First-principles data

CO2 (#180)
functional: DFT (PBEsol)
lowest optical phonon at the zone centre (negative if imaginary): -244.7 cm⁻¹

wurtzite GaN (#186), -1.5% biaxial strain parallel to (11-20)
functional: DFT (PBE)
lattice constant a: 3.189 Å
lattice constant c: 5.163 Å
density: 6.040 g/cm³
mean distance to the nearest neighbour: 1.951 Å
shortest distance from Ga to its first shell of neighbours: 1.951 Å
longest distance from Ga to its first shell of neighbours: 1.958 Å
measured: unstrained GaN (wurtzite, P63mc): a = 3.188, c = 5.183 Å, density = 6.1 g/cm³ (300 K)

ordered InTe0.5Se0.5, 2D form, uniaxial strain of -2% in the sheet plane, transverse to the shortest primitive vector
functional: DFT (PBEsol)
energy relative to the unstrained cell: 2.145 meV/atom
uniaxial stress, positive in tension: -0.929 N/m

SbCoNi2O6 (#146)
functional: r2SCAN meta-GGA
largest spin moment on one atom: 1.640 μB